[PET-OMAD-S+D3(BJ) (machine-learned potential)] As4In7N2P (space group Imm2): cell volume per atom = 22.9 Å³ per atom
[PET-OMat-S+D3(BJ) (machine-learned potential)] Bi4Cl4S2SeTe (space group Cm): cell volume per atom = 29.6 Å³ per atom
[mBEEF] pyrite-type N2Si, uniaxial [001] strain of -2.4%: cell volume per atom = 7.1 Å³ per atom
[MACE-MPA-0+D3(BJ) (machine-learned potential)] As5GaSe6Te3 (space group P3m1), (0001) plane strained biaxially by -1.5%: cell volume per atom = 23.8 Å³ per atom
[GGA-PBEsol] InGa5P2As4 (space group Pm), +2.4% biaxial strain in the (001) plane: cell volume per atom = 23.5 Å³ per atom
[GFN1-xTB (tight binding)] ordered In0.8Al0.2P0.8Sb0.2 (space group R3m), uniaxial [0001] strain of +1%: cell volume per atom = 26.5 Å³ per atom
[PET-MAD-S 1.6 (machine-learned potential)] ordered Al0.75Ga0.25PS3Se (space group P1): cell volume per atom = 23.9 Å³ per atom
[rVV10] Ga2TeSe4 (space group C2/m): cell volume per atom = 27.2 Å³ per atom
[TM] AgHfMgY (space group P4mm): cell volume per atom = 22.5 Å³ per atom
[PET-MAD-S 1.6 (machine-learned potential)] CdMg5S2Se4 (space group P1): cell volume per atom = 25.5 Å³ per atom
[MACE-MPA-0 (machine-learned potential)] GaLaNiSi (space group Cmcm): cell volume per atom = 19.1 Å³ per atom
[GGA-PBEsol] MgSr2Te3 (space group P-3m1), 17% unlike-species pairs, P-3m1 ordering: cell volume per atom = 32.5 Å³ per atom
[GGA-PBEsol] HfMoSi (space group Pnma): cell volume per atom = 16.2 Å³ per atom
[GGA-PBEsol] Al4AsN2Sb (space group P-4m2): cell volume per atom = 16.6 Å³ per atom
[r²SCAN] AuO2Sr (space group C2/m), uniaxial [010] strain of -1%: cell volume per atom = 15.8 Å³ per atom
[LDA] AgAl3Bi2Se2 (space group P-4m2), under 2 GPa: cell volume per atom = 26.2 Å³ per atom
[PET-OMat-S (machine-learned potential)] CoPt3 (space group P4/nmm): cell volume per atom = 14.5 Å³ per atom; vs experimental value: CoPt3 (Pm-3m): volume = 14.06 Å³/atom (diffraction)
[GFN1-xTB (tight binding)] WMo2S2Se4 (space group Cm), -1.2% biaxial strain in the (001) plane (remark: doubtful: it relaxed to a cell whose proportions differ from the given one's by over 8%): cell volume per atom = 18.4 Å³ per atom
[PET-OMat-S (machine-learned potential)] GaNbZn (space group P63/mmc): cell volume per atom = 16.0 Å³ per atom
[GGA-PBEsol] Cu2GaTe4Zn (space group I-4), uniaxial [100] strain of -0.5%: cell volume per atom = 26.2 Å³ per atom
[HSE] AuPt2 (space group Fd-3m): cell volume per atom = 16.9 Å³ per atom
[SG4] Mg2N3W (space group C2/c): cell volume per atom = 11.7 Å³ per atom
[GGA-PBEsol] MgNi2O4 (space group Fd-3m): cell volume per atom = 9.8 Å³ per atom
[GGA-PBEsol] Mo5Nb2 (space group C2/m), (001) plane strained biaxially by -3%: cell volume per atom = 15.3 Å³ per atom
[PET-OMat-S (machine-learned potential)] CaYSe2 (space group Fd-3m): cell volume per atom = 25.0 Å³ per atom
[LDA] AlAs3Ga2 (space group I-4m2), (001) plane strained biaxially by +2.4%: cell volume per atom = 22.7 Å³ per atom
[SOGGA] IrPd3 (space group Pm-3m): cell volume per atom = 14.2 Å³ per atom
[r²SCAN] Al2As5Ga2In3P2 (space group Cm): cell volume per atom = 24.4 Å³ per atom
[GGA-PBEsol] Hf4MoSi3 (space group I4/mcm): cell volume per atom = 17.0 Å³ per atom
[r²SCAN] Be2S4SeZn3 (space group I-4m2): cell volume per atom = 18.0 Å³ per atom
[LDA] ScMnPb (space group P4/nmm): cell volume per atom = 18.9 Å³ per atom
[LDA] MnFe4Al3 (space group P4/mmm), -2% uniaxial strain along [001] (remark: doubtful): cell volume per atom = 10.8 Å³ per atom